Task: estimate the PBE result for fluorite TiO2 [Fm-3m].
Answer: calculated lowest direct bandgap 1.776 eV
When TiO2 (anatase, I41/amd) is measured, the smallest direct gap is 3.5 eV.

Q: What does WC give for 2H-CSi?
A: The V/N is 11 Å^3/atom.
Experimentally, it has a volume of 10.34 Å³/atom (diffraction).

Q: What does vdW-DF-C09 give for Al2Ru [I4/mmm]?
A: The V/N is 14 Å^3/atom.

Task: estimate the PET-MAD-S 1.6 (machine-learned potential) result for C2SiTi [P3m1].
Answer: polycrystalline shear modulus in the Voigt-Reuss-Hill approximation 96.82 GPa, Hill Young's modulus EH 247.8 GPa, elastic constant C11 353.7 GPa, elastic constant C12 127.6 GPa, elastic constant C13 127.1 GPa and elastic constant C33 243.1 GPa

Task: estimate the PBE result for Ir3O8Ta [Cmmm] (ε = -2.25% along [001], all other strain components zero).
Answer: tension-positive uniaxial stress -10.98 GPa

Task: estimate the PET-OMat-S+D3(BJ) (machine-learned potential) result for N8Si3Zr3 [Imm2].
Answer: formation energy -1.2 eV/atom

Task: estimate the SevenNet-0 (machine-learned potential) result for B2FeMo [I41md].
Answer: lowest ω_opt(Γ) (< 0 if imaginary) 77.38 cm⁻¹

Q: What does PBE give for CuAlCr4S8 [F-43m] (-2% biaxial strain in the (111) plane)?
A: The N(E) within ~0.4 eV of EF is 0.106 states/eV per atom, the spin polarisation near the Fermi level is 29.28 % and the maximum site-projected spin moment is 2.975 Bohr magnetons.
When unstrained CuAlCr4S8 (F-43m) is measured, the ordered moment is 2.2 μB (for Cr, 2 K, powder neutron diffraction).

Q: What does GFN1-xTB (tight binding) give for CuPt-ordered AlInP2 [R3m] (at 0.5 GPa)?
A: The V/N is 24 Å^3/atom.

Q: What does PBE+D3(BJ) give for berndtite (S2Sn) [P-3m1] (ε_biax = +1.6% in the (0001) plane)?
A: The average electron effective mass is 0.39 m_e.

Q: What does PBEsol give for GaNi2Ru [Fm-3m]?
A: The mean NN distance is 2.501 Å, the a-axis lattice constant is 5.776 Å and the mean distance d_avg of the 8 nearest atoms from the Ga site is 2.501 Å.

Q: What does PBE give for H2O6Sb2Ti [P-3m1] (same cell size and shape as H2Sb2ZrO6)?
A: The average electron effective mass is 0.57 m_e.